Calculated properties

At the HSE06 level, a (010)-oriented Al4SiO8 surface in C2/m, no. 12 (Al4SiO8-terminated, with Al4SiO8 beneath, from the bulk band edges) shows an IP of 7.46 eV.
According to HSE06, the (001) surface of CuNbO3F in P-1 (ending in O over F, from the bulk band edges) has an IP of 9.40 eV.
According to r²SCAN, a (001)-oriented baddeleyite TiO2 surface (O-terminated, with O and Ti beneath, from the bulk band edges) has an IP of 7.85 eV. In the lab, TiO2 (P42/mnm) shows an ionisation energy of 7.36 eV (single crystal, (001) face, photoelectron spectroscopy).
According to HSE06, a (001)-oriented Sr6Sc2Al4O15 surface in C2, no. 5 (terminated by half a plane of Sr, with O beneath, from the bulk band edges) has an IP of 5.23 eV.
At the r²SCAN level, a (101)-oriented Li2Ag4P6O18·2H2O surface in P-1, no. 2 (H-terminated, with half a plane of O, Li, AgH, O and O beneath, from the bulk band edges) shows an IP of 5.45 eV.
At the HSE06 level, a (102)-oriented Ba2Si3O8 surface in P2_1/c, no. 14 (Ba-terminated, with O and O beneath, from the bulk band edges) shows an IP of 5.09 eV.
According to r2SCAN+rVV10, a (012)-oriented C9H10AgNO2 surface in P2_1, no. 4 (terminated by H (out of CNH3), with H, C (out of CH2), C, 2 H, H (out of CH4), C, OH, ONH, half a plane of C, Ag2C2 (out of Ag2C3H2), C2O, CH, CNH2 (out of CNH3) and 2 H beneath, from the bulk band edges) has an IP of 5.22 eV.
At the HSE06 level, a (110)-oriented pyrite-type MgTe2 surface (Te-terminated, with Mg2Te2 beneath, from the bulk band edges) shows an IP of 5.55 eV.
At the HSE06 level, a (010)-oriented CsCuUSe3 surface in Cmcm, no. 63 (Cs-terminated, with 2 Se beneath, from the bulk band edges) shows an IP of 3.18 eV.
At the r2SCAN+rVV10 level, the (10-14) surface of TlTbSe2 in R-3m (ending in Se over TlTb, from the bulk band edges) (remark: 4f levels left out) shows an IP of 4.21 eV.
According to r²SCAN, a (010)-oriented Na2CdCl4 surface in Pbam, no. 55 (Na-terminated, with Cl beneath, from the bulk band edges) has an IP of 7.57 eV.
At the r²SCAN level, the (001) surface of BaCuP2O7 in P-1 (ending in BaO over PO2, from the bulk band edges) shows an IP of 5.69 eV.
At the HSE06 level, the (100) surface of RhSnS in P21/c (ending in S over Rh, from the bulk band edges) shows an IP of 5.42 eV.
At the HSE06 level, a (11-20)-oriented Sc3MoO6 surface in R-3, no. 148 (O-terminated, with 2 Sc beneath, from the bulk band edges) shows an IP of 4.96 eV.
According to HSE06, the (101) surface of Lu2MoO6 in I-42m (ending in LuO over O, from the bulk band edges) has an IP of 7.91 eV.
According to HSE06, a (001)-oriented Ge5Si11 surface in P1, no. 1 (Si-terminated, with Ge, Si and Ge beneath, from the bulk band edges) has an IP of 4.99 eV.
At the r²SCAN level, a (010)-oriented Zn3TeS2 surface in Cc, no. 9 (ZnTeS-terminated, with Zn beneath, from the bulk band edges) shows an IP of 5.79 eV.
At the r²SCAN level, the (10-1) surface of Ta12MoO33 in C2 (ending in O over half a plane of Ta, half a plane of O, O (out of 3 O), half a plane of Ta, 2 O (out of 3 O), half a plane of O, half a plane of Ta and O, from the bulk band edges) shows an IP of 6.06 eV.
At the r2SCAN+rVV10 level, a (10-11)-oriented Ba3OS2 surface in P-3m1, no. 164 (terminated by half a plane of Ba, with S, Ba and O beneath, from the bulk band edges) shows an IP of 3.89 eV.
According to r2SCAN+U, a (001)-oriented InCrO4 surface in Cmcm, no. 63 (terminated by half a plane of In, with O beneath, from the bulk band edges) has an IP of 5.90 eV.
According to HSE06, a (100)-oriented cubic Sr2MgWO6 surface (MgWO4-terminated, with Sr2O2 beneath, from the bulk band edges) has an IP of 6.90 eV.
At the r²SCAN level, a (001)-oriented Ag3MgF6 surface in P2_1/c, no. 14 (Ag-terminated, with F beneath, from the bulk band edges) shows an IP of 6.32 eV.
According to r²SCAN, the (100) surface of LaCuMgSe3 in P21/m (ending in Se over Mg, from the bulk band edges) has an IP of 5.44 eV.
According to HSE06, a (001)-oriented Sr3AlAs3 surface in Cmce, no. 64 (Sr-terminated, with 2 Sr beneath, from the bulk band edges) has an IP of 3.68 eV.
According to HSE06, a (100)-oriented Sb2Se3 surface in C2/m, no. 12 (Se-terminated, with Sb beneath, from the bulk band edges) has an IP of 5.30 eV. In the lab, Sb2Se3 (orthorhombic, Pbnm setting, Pnma) shows an ionisation energy of 5.13 eV ((100) face, XPS valence band edge and secondary electron cut-off).
According to r²SCAN, the (105) surface of Ba2ZnO2F2 in I4/mmm (ending in half a plane of O over BaF, from the bulk band edges) has an IP of 2.68 eV.
According to HSE06, the (10-12) surface of AgInMo2O8 in P-3m1 (ending in O (out of MoO4) over MoO3 (out of MoO4) and AgIn, from the bulk band edges) has an IP of 8.40 eV.
According to HSE06, a (101)-oriented Cu2GaAlS4 surface in I-4, no. 82 (S-terminated, with Al, S and Ga beneath, from the bulk band edges) has an IP of 6.24 eV.
According to r²SCAN, a (102)-oriented MgGa2SiN4 surface in I-42m, no. 121 (MgGa2SiN4-terminated, with MgGa2SiN4 beneath, from the bulk band edges) has an IP of 6.06 eV.
According to HSE06, a (010)-oriented Cs2MnV2O6Br2 surface in Cmm2, no. 35 (MnBr2-terminated, with O beneath, from the bulk band edges) has an IP of 7.86 eV.
According to r²SCAN, the (001) surface of Hg3BeS4 in I-42m (ending in half a plane of Hg over 2 S, from the bulk band edges) has an IP of 5.63 eV.
According to r2SCAN+U, the (112) surface of Ba3V2O7 in I4/mmm (ending in BaO over 2 O, from the bulk band edges) has an IP of 3.67 eV.